Simulation summary

Crystal & Symmetry & System & observed & Theory & Remark & Result \\
\hline
cubic Cs₂KIrO₆ & Fm3̄m & - & - & HSE06 & - & calculated direct band gap 1.518 eV \\
Zn4Se3Te & Cm & - & - & PET-MAD-S 1.6 (machine-learned potential) & - & E_form -0.78 eV atom⁻¹ \\
monoclinic Sr₂La₂Ag₂Se₃S₃ & Cm & - & - & r2SCAN & doubtful & hole conductivity effective mass (directional harmonic mean) 0.586 m₀ \\
hexagonal LiBaAs & P6₃/mmc & - & - & PBEsol & without LO-TO splitting & highest-frequency Γ mode without LO–TO splitting 345 cm⁻¹ \\
orthorhombic Ti₂TaCu₃ & Pmmm & - & - & r2SCAN-L & doubtful: it relaxed to a cell whose proportions differ from the given one's by over 8% & E_form 0.03 eV atom⁻¹ \\
ZnAlGaSe2STe & P1 & - & - & PBEsol+U & - & calculated direct band gap 1.722 eV \\
BeCd3Se4 & P-43m & - & - & PBEsol & - & E_form -0.59 eV atom⁻¹ \\
triclinic Na₄Sn₂Se₃STe₂ & P1 & - & - & r2SCAN & - & θD^el 134.2 K \\
rhombohedral Zn₄S₃Te & R3m & -4.5% uniaxial strain along [0001], other dimensions held & - & Stillinger-Weber (force field) & - & lowest Γ-point phonon frequency excluding acoustic modes (imaginary reported as negative) 60.24 cm⁻¹ \\
monoclinic Na₄AuHCl₂ & P2/m & - & - & PBEsol & - & E_form -0.90 eV atom⁻¹ \\
ZnN2F2 & C2/m & at 2 GPa & - & r2SCAN+D3(BJ) & - & calculated energy gap 5.71 eV \\
triclinic Mg₂Cd₂SeS₃ & P1 & - & - & GLLB-SC & - & calculated direct band gap 3.334 eV \\
hexagonal PrAuGe & P6₃mc & - & - & LDA (VWN) & - & net magnetic moment μ 0.69 Bohr magnetons per atom \\
monoclinic KAg₂SbSe₃S & Cm & - & - & PBEsol & doubtful: the gap is so narrow that the bands may be inverted & hole conductivity effective mass (directional harmonic mean) 0.828 m₀ \\
tetragonal Mn₂FeGa & P4/mmm & - & - & HISS & doubtful: it relaxed to a cell whose proportions differ from the given one's by over 8% & average volume per atom 15.4 Å3/atom \\
orthorhombic Ti₃GaAl₂ & Cmmm & - & - & HSE06 & - & average volume per atom 15.8 Å3/atom \\
Ca4N2ClI & R-3m & - & - & r2SCAN & - & average volume per atom 20.9 Å3/atom \\
BaCaAuAs & F-43m & on the lattice of BaCaAuSb & - & SCAN & - & calculated direct band gap 1.108 eV \\
orthorhombic Ir₂Ru & Immm & - & - & PBEsol & - & lowest Γ-point phonon frequency excluding acoustic modes (imaginary reported as negative) 132.6 cm⁻¹; λep 0.461; electron mean free path at room temperature 7.442 nm \\
Rb3Al2GaBi3H3 & R3 & +2% uniaxial strain along [1-100] & - & r2SCAN & - & lowest Γ-point phonon frequency excluding acoustic modes (imaginary reported as negative) 47.07 cm⁻¹ \\
monoclinic LiAlSe₂O₈ & C2/m & - & - & r2SCAN & without LO-TO splitting & highest-frequency Γ mode without LO–TO splitting 1000 cm⁻¹ \\
CdIr2Ge2 & I4/mmm & - & - & MACE-MPA-0 (machine-learned potential) & without LO-TO splitting & highest-frequency Γ mode without LO–TO splitting 272 cm⁻¹ \\
monoclinic Ac₂YTl₃Te₆ & C2/m & +2% biaxial strain in the (010) plane, other dimensions held & - & HSE06 & - & calculated energy gap 1.79 eV \\
monoclinic Sr₂P₂O₇ & C2/m & - & Sr2P2O7 (Pna21): volume = 14.42 Å³/atom (diffraction) & r2SCAN+D4 & - & average volume per atom 14.6 Å3/atom \\
tetragonal Al₂B₃N₅ & I4̄m2 & at 8 GPa & - & PBEsol & - & low-frequency dielectric constant 9.1 \\
tetragonal TiNb₂Si₂ & P4/mbm & - & - & PET-OMat-S (machine-learned potential) & - & polycrystalline shear modulus in the Voigt-Reuss-Hill approximation 111.4 GPa; Young's modulus E in the Hill approximation 275.4 GPa; stiffness matrix element C11 314.4 GPa; stiffness matrix element C12 95.26 GPa; stiffness matrix element C13 113.0 GPa; stiffness matrix element C33 293.8 GPa \\
trigonal ZnNbF₆ & P312 & +1.6% biaxial strain in the (0001) plane & - & r2SCAN & - & density of states N(E) averaged over approximately EF ± 0.2 eV 1.641 states/eV per atom; strain energy Es 1.643 meV/atom; ⟨σ∥⟩ (tension positive) 1.035 GPa \\
Rh5Ni & P4/mmm & - & - & MACE-MPA-0 (machine-learned potential) & - & E_form 0.02 eV atom⁻¹ \\
hexagonal close-packed Ir & - & - & Ir (Fm-3m): volume = 14.15 Å³/atom (diffraction) & optB88-vdW & - & average volume per atom 14.8 Å3/atom \\
tetragonal Al₄PAsSb₂ & P4̄m2 & - & - & LDA & - & average volume per atom 24.6 Å3/atom \\
monoclinic ScInAl₂N₄ & C2/m & +0.8% biaxial strain in the (100) plane & - & PBEsol & - & lowest Γ-point phonon frequency excluding acoustic modes (imaginary reported as negative) 161.1 cm⁻¹; isotropic average of the lattice thermal conductivity tensor at room temperature 11.09 W/m-K; orientation-averaged phonon thermal conductivity at room temperature for isotopically pure material 11.09 W/m-K \\
SmIr2Sn2 & I4/mmm & - & - & r2SCAN & - & stiffness matrix element C13 76.22 GPa; stiffness matrix element C33 170.2 GPa; stiffness matrix element C44 47.39 GPa; maximum local spin moment 5.663 Bohr magnetons; Voigt-Reuss-Hill Poisson ratio ν_VRH 0.298; polycrystalline P-wave velocity 3.906 km/s \\